Q: What does r2SCAN meta-GGA give for PtPdCu$_3$ intermetallic [Imm2]?
A: The density of states within about 0.2 eV of the Fermi energy is 0.467 states/eV per atom.

Measurements on CoPd (alloy, Fm-3m) find an ordered moment of 2 μB (for Co, neutron diffuse scattering).
Task: estimate the OFR2 result for CoPd intermetallic [Pnma].
Answer: density of states within about 0.2 eV of the Fermi energy 0.752 states/eV per atom, spin polarization near the Fermi level -62.64 % and maximum local spin moment 2.013 μ_B

Q: What does GGA-PBEsol give for SmAsSe [P4/nmm] (biaxial ε$_∥$ = -2.4%, (001) plane)?
A: The density of states within about 0.2 eV of the Fermi energy is 2.793 states/eV per atom, the spin polarization near the Fermi level is 89.05 %, the maximum local spin moment is 5.183 μ_B, the ΔE vs. the undeformed cell is 13.35 meV/atom and the direction-averaged in-plane stress σ$_{ip}$ (positive for tension) is -3.985 GPa.

Task: estimate the LAK result for orthorhombic WP$_2$.
Answer: density of states within about 0.2 eV of the Fermi energy 0.165 states/eV per atom

Q: What does TASK give for Rh$_4$CuAl$_3$ intermetallic [R$\bar{3}$m]?
A: The density of states within about 0.2 eV of the Fermi energy is 0.328 states/eV per atom.

Task: estimate the HSE06+D3(BJ) result for BiTaS$_4$ (bismuth tantalum sulfide) [C2/m].
Answer: density of states within about 0.2 eV of the Fermi energy 0.050 states/eV per atom

Task: estimate the TM result for ordered Mg$_{1.5}$Zn$_{0.5}$Pd [Cmmm].
Answer: density of states within about 0.2 eV of the Fermi energy 0.335 states/eV per atom

Q: What does GAM give for AuAg$_2$Sn$_4$ intermetallic [C2/m]?
A: The density of states within about 0.2 eV of the Fermi energy is 0.394 states/eV per atom.